DFT results

compound & symmetry & system & method & intraband plasma frequency [eV] & lab value \\
\hline
Au2 Ba1 Pt1 & Cmcm, orthorhombic & wavelength: 633, thickness: 10 & PBE, from the optical spectrum & 3.42 & - \\
TaS₂ (tantalum disulphide) & R3m, rhombohedral & - & r²SCAN, from the optical spectrum & 3.84 & TaS2 (P63/mmc): plasma energy 2.98 eV (single crystal, in the basal plane, in-plane reflectivity) \\
Hf1 Ni2 Si2 & I4/mmm, tetragonal & - & r²SCAN, from the optical spectrum & 5.49 & - \\
Hg3 Mg4 P2 & P3̄m1, trigonal & wavelength: 532, thickness: 10 & PBEsol, from the optical spectrum & 4.11 & - \\
3R-Ta2CS2 & R-3m & - & r²SCAN, from the optical spectrum & 4.23 & - \\
As4 Ca3 Ni4 & P6̄m2, hexagonal & - & r²SCAN, from the optical spectrum & 3.67 & - \\
Li7Zn5Ge3 & Fmm2 & - & r²SCAN, from the optical spectrum & 4.53 & - \\
Na3LiF2 & R-3m & - & r²SCAN+rVV10, from the optical spectrum & 4.08 & - \\
Be2 Ir1 Ru1 & Fm3̄m, cubic & - & r²SCAN, from the optical spectrum & 9.95 & - \\
Ba1 Bi2 Pt2 & I4/mmm, tetragonal & wavelength: 633, thickness: 10 & PBEsol, from the optical spectrum & 4.15 & - \\
Cu7 Hg5 Rb10 Te20 & P4̄m2, tetragonal & wavelength: 555, thickness: 200 & r²SCAN, from the optical spectrum & 3.92 & - \\
BaCd3In2 & P6/mmm & wavelength: 633, thickness: 10 & PBE, from the optical spectrum & 5.28 & - \\
Bi2 Te1 & P3̄m1, trigonal & - & r²SCAN, from the optical spectrum & 10.17 & - \\
Cl1 H1 Ti1 & Pmmn, orthorhombic & - & r²SCAN, from the optical spectrum & 2.63 & - \\
PdAl & P213 & - & r²SCAN, from the optical spectrum & 4.23 & - \\
Hf1 Re1 & Pm3̄m, cubic & wavelength: 800, thickness: 10 & PBEsol, from the optical spectrum & 7.79 & - \\